Calculated properties

1. PbFe2SnO6 (P4/mmm, tetragonal), at 1.5 GPa: PBE mean density of states in a window of roughly ±0.2 eV centred on EF 0.347 states/eV per atom, spin polarization around the Fermi energy 5.96 %, maximum local spin moment 2.958 Bohr magnetons
2. ordered VCl1.5Br1.5, 2D slab, on the lattice of Ti2Cl3Br3: PBE maximum local spin moment 1.760 Bohr magnetons
3. CuGaOSe (R3m, rhombohedral), at 3 GPa: PBEsol volume per atom 15.6 Å3/atom
4. In3Ag5O4 (Pm, monoclinic): SevenNet-l3i5 (machine-learned potential) volume per atom 19.3 Å3/atom
5. FeOCl-type ZrNBr, -1.6% biaxial strain in the (001) plane: r2SCAN+D3(BJ) a 3.553 Å, lattice parameter b 4.039 Å, cell parameter along the c axis 8.819 Å, crystal density 4.859 g/cm³, average distance from each atom to its closest neighbor 2.328 Å, minimum distance from Zr to its nearest neighbors 2.118 Å; vs lab value: ZrNBr (Pmmn): a = 3.581, b = 4.116, c = 8.701 Å (diffraction, on the paper's own axes)
6. CdFe2O4 (I41/amd, tetragonal): MACE-MPA-0 (machine-learned potential) (remark: doubtful) isotropic shear modulus μ (Hill approximation) 54.88 GPa, VRH-averaged elastic modulus E 146.5 GPa, Voigt-Reuss-Hill Poisson ratio ν_VRH 0.335, longitudinal acoustic velocity (polycrystalline average) 6.336 km s⁻¹, vt (polycrystal) 3.156 km s⁻¹, Debye temperature derived from elastic moduli 455.4 K
7. AlB2-type HfB2 (P6/mmm, hexagonal), +1.6% uniaxial strain along [0001]: r²SCAN (remark: without LO-TO splitting) highest-frequency Γ mode without LO–TO splitting 833 1/cm
8. CdCuO2 (P4/mmm, tetragonal): rev-vdW-DF2 volume per atom 11.7 Å3/atom
9. ordered In0.125Ga0.5Al0.375Sb (R3m, rhombohedral), +2.4% biaxial strain in the (10-10) plane, other dimensions held: PBEsol average distance from each atom to its closest neighbor 2.702 Å, minimum distance from Sb to its nearest neighbors 2.692 Å, maximum distance from Sb to its first-shell neighbors 2.870 Å
10. AlB2-type VB2 (P6/mmm, hexagonal): r²SCAN mean density of states in a window of roughly ±0.2 eV centred on EF 0.381 states/eV per atom, average vF 5.062 10⁵ m/s, isotropic shear modulus μ (Hill approximation) 254.3 GPa, VRH-averaged elastic modulus E 593.6 GPa, C11 718.9 GPa, C12 125.7 GPa; vs lab value: Young's modulus = 510 GPa
11. PtTe2 (P-3m1), -1.5% biaxial strain in the (10-10) plane, other dimensions held: PBEsol (remark: without LO-TO splitting) highest-frequency Γ mode without LO–TO splitting 181 1/cm
12. RbHgBr3 (Pm-3m, cubic): PBEsol heat of formation -1.09 eV/atom
13. TiSnSe4 (P-3m1, trigonal): r2SCAN+D3(BJ)-ATM N(EF) 0.068 states/eV per atom
14. ordered AlSe0.25S0.75 (P3m1, trigonal): revPBE+D3(BJ) volume per atom 21.5 Å3/atom
15. Al3PAs2 (Imm2), +1% uniaxial strain along [100]: PET-OMat-S (machine-learned potential) volume per atom 22.7 Å3/atom
16. In2GaAl2Sb5 (R3m), -0.5% uniaxial strain along [1-100]: PBE mean strain normal to the load axis 0.140 %
17. ordered Zn3Ga0.5Al1.5O6 (Cm, monoclinic), -1% uniaxial strain along [001]: PBE maximum distance from Al to its first-shell neighbors 2.054 Å, mean strain normal to the load axis 0.368 %
18. Ge3N4 (I-43d, cubic): revTPSS ΔE relative to P63/m 40.06 meV per atom
19. cubic antiperovskite Ca3PbO: LDA volume per atom 21.3 Å3/atom; vs lab value: volume = 22.77 Å³/atom (diffraction)
20. ZrNbN2 (P-6m2, hexagonal), +1.5% uniaxial strain along [11-20]: PET-OMat-S (machine-learned potential) frequency of the lowest Γ-point optical mode (negative values denote imaginary frequencies) 153.7 1/cm
21. Na2AlBC2 (P-6m2, hexagonal), at 2 GPa: PET-OMat-S (machine-learned potential) volume per atom 12.3 Å3/atom
22. SiCO4 (C2): SevenNet-l3i5 (machine-learned potential) (remark: without LO-TO splitting) highest-frequency Γ mode without LO–TO splitting 1756 1/cm
23. LuYAl2O6 (R32, rhombohedral), -2% biaxial strain in the (0001) plane: PBE me* 1.09 m₀
24. CuAl5 (Pmmn), at 3 GPa: PBEsol volume per atom 14.9 Å3/atom
25. ordered Ta1.5Nb0.5O5 (Pm, monoclinic), -1.2% biaxial strain in the (001) plane: PBEsol calculated direct gap Eg,dir 2.767 eV
26. GeSc4Te7 (P-3m1, trigonal): r2SCAN+rVV10 volume per atom 29.5 Å3/atom
27. hexagonal WN (P-6m2, hexagonal): PBE frequency of the lowest Γ-point optical mode (negative values denote imaginary frequencies) 450.2 1/cm
28. HfSe2, 2D slab: r²SCAN calculated band-gap energy 1.02 eV
29. In3Al2BN6 (P31m), +1% uniaxial strain along [0001]: PBE0@PBE calculated direct gap Eg,dir 2.378 eV
30. Bi2Sb4Se6Te3, 2D slab: LDA E_vac − E_CBM 5.16 eV
31. PbZrO3 (P4mm), +2.4% biaxial strain in the (100) plane: rVV10 (remark: doubtful) direction-averaged hole mass mh (harmonic mean) 0.604 m₀
32. ThB6 (Pm-3m, cubic), +1.6% biaxial strain in the (001) plane, other dimensions held: PBEsol mean density of states in a window of roughly ±0.2 eV centred on EF 0.234 states/eV per atom, total energy per atom referenced to zero strain 8.592 meV per atom, average in-plane stress (tensile positive) 8.486 GPa